First-principles data

When trigonal Si3Ge2Sn (P3m1, #156) (biaxially strained by +0.5% in the (0001) plane) is calculated with GFN1-xTB (tight binding), the energy relative to the unstrained cell is 0.494 meV/atom and the mean in-plane stress, positive in tension is 0.657 GPa. When fluorite CdF2 (Fm-3m, #225) is calculated with r2SCAN, the lowest optical phonon at the zone centre (negative if imaginary) is 224.3 cm⁻¹, the mean electronic relative permittivity is 2.648, the long-wavelength refractive index (mean over directions) is 1.627 and the birefringence (extraordinary less ordinary index) is 0.000. As measured, it has an electronic permittivity of 2.4 (fluorite, 80 K) and a refractive index of 1.56 (C1 (fluorite), at 589 nm). When hexagonal Ga2InP3 (P63mc, #186) is calculated with PBEsol+D3(BJ), the theoretical band gap is 0.76 eV. We ran r2SCAN on Sc4O4TeSe (Cmmm) (remark: doubtful) and found that its hole mass (harmonic mean over directions) is 0.474 m_e. When lithiophilite (MnLiPO4) (biaxially strained by +2.4% in the (001) plane) is calculated with PBE, the volume is 11.4 Å³ per atom. Measurements on unstrained MnLiPO4 (Pnma) find a volume of 10.81 Å³/atom (diffraction). When Na2TaNbO6 (Fm-3m) (+2% uniaxial strain along [110]) is calculated with GLLB-SC (remark: doubtful), the hole mass (harmonic mean over directions) is 1.832 m_e. When rhombohedral CrAgSSe (R3m, #160) (+0.5% strain applied along the [0001] axis) is calculated with LDA, the net magnetic moment is 0.75 μB per atom. We ran PBEsol on wurtzite BAs (P63mc) and found that its theoretical band gap is 1.01 eV. Experimentally, BAs (zincblende, F-43m) has a band gap of 1.82 eV. We ran PBE+D3(BJ) on monoclinic Nb2PAsS6 (Cm, #8) and found that its mean distance from the Nb site to its 6 nearest neighbours is 2.528 Å. When trigonal Al2AsSb (P3m1, #156) is calculated with r²SCAN+D3(BJ)-ATM (remark: without LO-TO splitting), the highest zone-center phonon frequency is 380 cm⁻¹. When WVGeSi3 (P4mm) is calculated with SCAN, the density of states at the Fermi level is 0.309 states/eV per atom. We ran rigid-ion Morse (force field) on cubic SrTiO3 (Pm-3m) (started as Pmmm) and found that its volume is 12.1 Å³ per atom. Experimentally, it has a volume of 11.85 Å³/atom (diffraction). We ran PET-OMAD-S (machine-learned potential) on monoclinic Au3Pd2Ir (C2/m, #12) (biaxially strained by -1.6% in the (100) plane) and found that its volume is 15.4 Å³ per atom. When tetragonal SnBaO2S (P4/mmm, #123) (P = 5 GPa) is calculated with PBE, the change in volume is -5.074 %. When rhombohedral GeTi3O8 (R3m, #160) (biaxially strained by +3.6% in the (0001) plane) is calculated with GFN1-xTB (tight binding) (remark: doubtful), the mean electron effective mass is 2.34 electron masses. When RuCo3Si4 (R3) (+0.75% biaxial strain in the (0001) plane) is calculated with PBE, the volume is 11.7 Å³ per atom.